Calculated properties

As measured, NdFeO3 (Pnma) has a formation enthalpy of -1358 kJ/mol (298.15 K, solid-state electrochemical cells and DSC).
Task: estimate the HSE06+D3 result for neodymium orthoferrite perovskite.
Answer: ΔH_f -2.77 eV atom⁻¹

Q: What does PBEsol give for orthorhombic praseodymium scandate (Pnma)?
A: The ΔH_f is -3.56 eV atom⁻¹.

Task: estimate the rev-vdW-DF2 result for perovskite potassium magnesium fluoride (Pm-3m).
Answer: ΔH_f -3.44 eV atom⁻¹

When RbBr (Fm-3m) is measured, the formation enthalpy is -389.2 kJ/mol (298 K).
Q: What does PBE give for rocksalt rubidium bromide (Fm-3m)?
A: The ΔH_f is -1.77 eV atom⁻¹.

Task: estimate the revTPSS result for monoclinic Tl₃CuNb₂Se₁₂ (P2₁/c).
Answer: ΔH_f -0.47 eV atom⁻¹

In experiments on AlN (P63mc), the formation enthalpy is -76.5 kcal/mol (298 K).
Q: What does r²SCANh give for 2H-aluminum nitride?
A: The ΔH_f is -1.66 eV atom⁻¹.

Experiment gives InP (F-43m) a formation enthalpy of -75 kJ/mol (298 K, thermochemical tables).
Task: estimate the rev-vdW-DF2 result for zincblende indium phosphide (F-43m).
Answer: ΔH_f -0.20 eV atom⁻¹

When BiOBr (P4/nmm) is measured, the formation enthalpy is -297 kJ/mol.
Q: What does B3LYP give for tetragonal bismuth oxybromide (P4/nmm) (remark: it relaxed far from the starting structure)?
A: The ΔH_f is -1.11 eV atom⁻¹.

Task: estimate the vdW-DF3-opt2 result for orthorhombic calcium silicon nitride (Pbca).
Answer: ΔH_f -1.41 eV atom⁻¹

Measurements on Sc5Ga3 (P63/mcm) find a formation enthalpy of -475.2 kJ/mol, or -0.6156 eV/atom (powder, 298 K, direct synthesis calorimetry).
Q: What does r²SCAN give for hexagonal Sc₅Ga₃ (P6₃/mcm)?
A: The ΔH_f is -0.59 eV atom⁻¹.

Q: What does r²SCAN give for cubic Cs₂TlAgBr₆ (Fm-3m)?
A: The ΔH_f is -1.22 eV atom⁻¹.

Task: estimate the SCAN result for orthorhombic lithium metagermanate (Cmc2₁).
Answer: ΔH_f -2.13 eV atom⁻¹

Q: What does r²SCANh give for chalcopyrite lithium indium telluride?
A: The ΔH_f is -0.83 eV atom⁻¹.

Measurements on Os2Si3 (Pbcn) find a formation enthalpy of -49.5 kcal/mol (298 K).
Task: estimate the r²SCAN+D3 result for orthorhombic osmium sesquisilicide (Pbcn).
Answer: ΔH_f -0.48 eV atom⁻¹

Q: What does revTPSS give for tetragonal Pb₂MnO₄ (P-42₁c)?
A: The ΔH_f is -1.41 eV atom⁻¹.

Task: estimate the PBEsol result for Heusler Rh2MnGe (Fm-3m).
Answer: ΔH_f -0.42 eV atom⁻¹